Simulation summary

[DFT-LDA] CoSnH₃ (Cmcm, #63): formation energy per atom = -0.01 eV atom⁻¹
[PET-OMAD-S+D3(BJ) (machine-learned potential)] Ge₅SiN₈ (I4̄, #82), -4.5% biaxial strain parallel to (100): average volume per atom = 10.4 Å³/atom
[r2SCAN meta-GGA] GaBP₂ (P4̄m2, #115): formation energy per atom = -0.27 eV atom⁻¹
[PET-OMat-S (machine-learned potential)] β′-AgZn (Pm3̄m, #221): Voigt–Reuss–Hill shear modulus = 20.40 GPa, VRH-averaged elastic modulus E = 56.69 GPa, elastic constant C11 = 89.82 GPa, elastic constant C12 = 83.38 GPa, elastic constant C44 = 53.53 GPa, Poisson's ratio ν_H in the Hill approximation = 0.390 [experiment: C11 101.9 GPa (ultrasonic pulse-echo data of Matsuo 1980), C44 54.8 GPa (ultrasonic pulse-echo data of Matsuo 1980)]
[rSCAN] Ir2PtNiSi4 (Pm), -3% biaxial strain in the (100) plane: density of states N(E) averaged over approximately E_F ± 0.2 eV = 0.251 states/eV per atom
[HSE03] antiperovskite Ca₃PbO (Pm3̄m, #221), pressure: 1 GPa: calculated direct gap E_g,dir = 0.211 eV
[GGA-PBE] LuTaO4 (P-4m2), at 5 GPa: average volume per atom = 11.0 Å³/atom [experiment: LuTaO4 (P2/c) at ambient pressure: volume 11.92 Å³/atom (diffraction)]
[GGA-PBEsol] PrAg₂Si₂ (I4/mmm, #139): density of states N(E) averaged over approximately E_F ± 0.2 eV = 2.741 states/eV per atom, spin polarization around the Fermi energy = 90.10 %, highest spin moment of any atom = 2.076 μB
[vdW-DF2] TaNbN2 (P-6m2) (remark: doubtful): density of states N(E) averaged over approximately E_F ± 0.2 eV = 0.072 states/eV per atom
[SevenNet-l3i5 (machine-learned potential)] PbCrSi (C2, #5): formation energy per atom = 0.27 eV atom⁻¹
[HSE06 hybrid DFT] cubic perovskite cesium lead bromide, pressure: 2 GPa: calculated band gap E_g = 1.98 eV
[HSE06@PBE] GeBi₂Sb₂Te₇ (P3m1, #156) (remark: doubtful: the step to a band edge, which was taken from another method's bands, may not hold here): calculated direct gap E_g,dir = 0.454 eV
[r2SCAN meta-GGA] La₂MnFeO₆ (P4/mmm, #123), pressure: 5 GPa (remark: doubtful): net magnetic moment μ = 0.70 μB per atom
[GGA-PBE] MnCoB8 (P2/m): minimum distance from Mn to its nearest neighbors = 2.011 Å, maximum first-shell bond length around manganese = 2.266 Å
[DFT-LDA] YInAlN₃ (P3m1, #156): calculated direct gap E_g,dir = 1.859 eV
[PET-OMat-S (machine-learned potential)] TaTi₂PtSi₄ (Pmmm, #47) (remark: without LO-TO splitting): highest phonon wavenumber at q = 0 (without LO–TO splitting) = 384 cm^-1